According to r2SCAN, AgYNa$_{2}$I$_{6}$ [#146] has a V/N of 39.3 Å³ per atom.
According to r2SCAN, In3BiPt [Cm] has a V/N of 26.6 Å³ per atom.
At the r2SCAN level, cubic perovskite BaMoO3 [Pm-3m] shows a V/N of 13.2 Å³ per atom.
According to r2SCAN, Al3NPAs [Imm2] (-2% biaxial strain in the (001) plane) has a V/N of 16.8 Å³ per atom.
At the r²SCAN+rVV10 level, Ga$_{4}$Ni$_{3}$CoGe$_{4}$ [#121] (uniaxially strained by -1.2% along [110]) shows a V/N of 14.1 Å³ per atom.
According to r2SCAN, Al$_{3}$CuNiPt [#156] (uniaxially strained by -1.2% along [1$\bar{1}$00]) has a V/N of 13.0 Å³ per atom.
At the HSE06+D3(BJ) level, Sn$_{2}$ZrS$_{6}$ [#148] shows a V/N of 21.9 Å³ per atom.
At the r²SCAN-L level, RbHS [#63] shows a V/N of 25.3 Å³ per atom.
According to r²SCAN+rVV10, AlS [#42] has a V/N of 22.1 Å³ per atom.
At the PET-OMAD-S (machine-learned potential) level, In$_{5}$Au [#123] shows a V/N of 23.8 Å³ per atom.
At the vdW-DF3-opt2 level, Zn$_{4}$Hg$_{2}$S$_{3}$Se$_{3}$ [#156] shows a V/N of 23.3 Å³ per atom.
At the HISS+SOC level, In$_{2}$LaKBr$_{6}$ [#146] shows a V/N of 40.9 Å³ per atom.
According to PBEsol, CrV$_{3}$Ti$_{2}$ [#166] has a V/N of 14.0 Å³ per atom.
At the PBEsol level, Ag$_{6}$TeSe$_{6}$ [#166] shows a V/N of 23.4 Å³ per atom.
At the LDA level, NiLaMgSi$_{2}$ [#119] shows a V/N of 17.5 Å³ per atom.
According to HSE12, YZn$_{3}$ [#221] has a V/N of 19.7 Å³ per atom. In the lab, YZn3 (Pnma) shows a volume of 18.62 Å³/atom (diffraction).
At the vdW-DF2 level, MoWSe4 [P-6m2] shows a V/N of 23.4 Å³ per atom.
According to HSE12s, Ni$_{2}$RhLu$_{3}$ [#123] has a V/N of 18.3 Å³ per atom.
At the N12 level, IrCaRbH$_{6}$ [#216] shows a V/N of 12.5 Å³ per atom.
According to r2SCAN, OsYNaH$_{6}$ [#216] (under 12 GPa) has a V/N of 8.5 Å³ per atom.
At the MACE-MPA-0 (machine-learned potential) level, Ni$_{4}$PtMn$_{3}$Fe [#44] (remark: not the ground state) shows a V/N of 12.4 Å³ per atom.
At the r2SCAN level, NbHfN$_{2}$ [#59] shows a V/N of 11.2 Å³ per atom.
At the HISS level, AuCuGa2Se4 [I-42m] shows a V/N of 22.9 Å³ per atom.
At the PET-OMat-S (machine-learned potential) level, AgPt$_{6}$Sb [#225] shows a V/N of 16.4 Å³ per atom.